DFT results

When CdAlB4 [Immm] is calculated with SevenNet-l3i5 (machine-learned potential) (remark: without LO-TO splitting), the highest Γ-point phonon frequency is 853 1/cm.

When BaCu2P4 [Fddd] (on the lattice of BaAu2P4) is calculated with GGA-PBEsol (remark: without LO-TO splitting), the highest Γ-point phonon frequency is 420 1/cm.

When ordered Ca$_2$NCl$_{0.5}$I$_{0.5}$ [P-6m2, hexagonal] is calculated with HSE (remark: without LO-TO splitting), the highest Γ-point phonon frequency is 497 1/cm.

We ran GGA-PBEsol on Pb$_3$ZnSn$_2$S$_6$ [C2/m, monoclinic] (remark: without LO-TO splitting) and found that its highest Γ-point phonon frequency is 333 1/cm.

We ran GGA-PBEsol on ordered Mg$_{0.5}$Cd$_{0.5}$Be$_2$Te$_3$ [P3m1, trigonal] (remark: without LO-TO splitting) and found that its highest Γ-point phonon frequency is 496 1/cm.

We ran HSE on spinel CdIn$_2$O$_4$ (-1.2% biaxial strain in the (111) plane) (remark: without LO-TO splitting) and found that its highest Γ-point phonon frequency is 623 1/cm.

We ran rVV10 on LiPS [P2$_1$/m, monoclinic] (remark: without LO-TO splitting) and found that its highest Γ-point phonon frequency is 479 1/cm.

When Cd5HgS4Te2 [P1] is calculated with GGA-PBEsol (remark: without LO-TO splitting), the highest Γ-point phonon frequency is 280 1/cm.

We ran PET-OMat-S (machine-learned potential) on Zr$_2$RuHg [P4/mmm, tetragonal] (remark: without LO-TO splitting) and found that its highest Γ-point phonon frequency is 208 1/cm.

We ran PET-OMat-S (machine-learned potential) on MnPd$_5$ [P-62m, hexagonal] (+6.75% shear strain between [1-100] and [11-20]) (remark: not the ground state; without LO-TO splitting) and found that its highest Γ-point phonon frequency is 205 1/cm.

We ran r²SCAN on CaC2-type BaO$_2$ (-3% biaxial strain in the (110) plane) (remark: without LO-TO splitting) and found that its highest Γ-point phonon frequency is 938 1/cm. Experiment gives unstrained BaO2 (I4/mmm) a highest zone-centre phonon of 843 cm⁻¹ (powder, Raman).

When Na$_2$HgSiS$_4$ [I-42m, tetragonal] is calculated with r²SCAN (remark: without LO-TO splitting), the highest Γ-point phonon frequency is 528 1/cm.

We ran GGA-PBEsol on Al$_4$NP$_2$Bi [Pmm2, orthorhombic] (on the lattice of Ga4NP2Bi) (remark: without LO-TO splitting) and found that its highest Γ-point phonon frequency is 472 1/cm.

We ran PET-OMat-S+D3(BJ) (machine-learned potential) on BaZnAsI [R-3m] (remark: without LO-TO splitting) and found that its highest Γ-point phonon frequency is 207 1/cm.

We ran HISS+SOC on CsCuC$_2$ [P4/mmm, tetragonal] (remark: without LO-TO splitting) and found that its highest Γ-point phonon frequency is 2090 1/cm. In experiments on CsCuC2 (P42/mmc), the highest zone-centre phonon is 1945 cm⁻¹ (powder, Raman).

When HfNb$_2$S$_6$ [P-31m, trigonal] is calculated with rVV10 (remark: without LO-TO splitting), the highest Γ-point phonon frequency is 348 1/cm.

When Cs2NaLiZn2Se4 [C222] is calculated with LC-ωPBE (remark: without LO-TO splitting), the highest Γ-point phonon frequency is 411 1/cm.

We ran PET-OMAD-S (machine-learned potential) on La$_4$Sc$_2$O$_9$ [P3m1, trigonal] (remark: doubtful: it relaxed to a cell whose proportions differ from the given one's by over 8%; without LO-TO splitting) and found that its highest Γ-point phonon frequency is 586 1/cm.

When RaCd$_2$Bi$_2$ [P-3m1, trigonal] is calculated with r²SCAN (remark: without LO-TO splitting), the highest Γ-point phonon frequency is 109 1/cm.

We ran HSE on thortveitite-type Sc$_2$Ge$_2$O$_7$ (-1.5% biaxial strain in the (100) plane) (remark: without LO-TO splitting) and found that its highest Γ-point phonon frequency is 1046 1/cm.

We ran MACE-MPA-0 (machine-learned potential) on TaSiC$_2$ [Pmn2$_1$, orthorhombic] (remark: without LO-TO splitting) and found that its highest Γ-point phonon frequency is 552 1/cm.

When Zn$_3$PtSn$_8$ [Pm-3m, cubic] is calculated with HSE (remark: without LO-TO splitting), the highest Γ-point phonon frequency is 150 1/cm.

When AgHg2BSe4 [I-4] (+1.6% biaxial strain in the (001) plane) is calculated with optPBE-vdW (remark: without LO-TO splitting), the highest Γ-point phonon frequency is 491 1/cm.

When In2Al5As4Bi3 [R3m] (+1.6% uniaxial strain along [1-100], other dimensions held) is calculated with MACE-MPA-0 (machine-learned potential) (remark: without LO-TO splitting), the highest Γ-point phonon frequency is 332 1/cm.

When Ti$_4$TaV$_3$Mn$_2$ [Amm2, orthorhombic] (+3% uniaxial strain along [100], other dimensions held) is calculated with PET-OMAD-S (machine-learned potential) (remark: without LO-TO splitting), the highest Γ-point phonon frequency is 290 1/cm.

We ran GGA-PBEsol on In7PSb6 [I-4m2] (remark: without LO-TO splitting) and found that its highest Γ-point phonon frequency is 265 1/cm.

We ran rev-vdW-DF2 on GeS [P3m1] (+1% biaxial strain in the (0001) plane) (remark: without LO-TO splitting) and found that its highest Γ-point phonon frequency is 334 1/cm.

When LiO [P4$_2$/mnm, tetragonal] is calculated with AM05 (remark: without LO-TO splitting), the highest Γ-point phonon frequency is 864 1/cm. When LiO (P63/mmc) is measured, the highest zone-centre phonon is 790 cm⁻¹ (powder, Raman).

When 2H-WSe$_2$ [P6$_3$/mmc, hexagonal] (+4.5% shear strain between [1-100] and [11-20]) is calculated with SevenNet-l3i5+D3(BJ) (machine-learned potential) (remark: without LO-TO splitting), the highest Γ-point phonon frequency is 310 1/cm. As measured, unstrained WSe2 (P63/mmc) has a highest zone-centre phonon of 310 cm⁻¹ (resonant Raman scattering).

We ran GGA-PBEsol on TaVMoRh [F-43m, cubic] (remark: without LO-TO splitting) and found that its highest Γ-point phonon frequency is 232 1/cm.

When Mg$_6$HgO$_7$ [I4/mmm, tetragonal] is calculated with GGA-PBEsol (remark: without LO-TO splitting), the highest Γ-point phonon frequency is 668 1/cm.

When Co$_2$PtNi [I4/mmm, tetragonal] is calculated with PET-OMat-S (machine-learned potential) (remark: without LO-TO splitting), the highest Γ-point phonon frequency is 240 1/cm.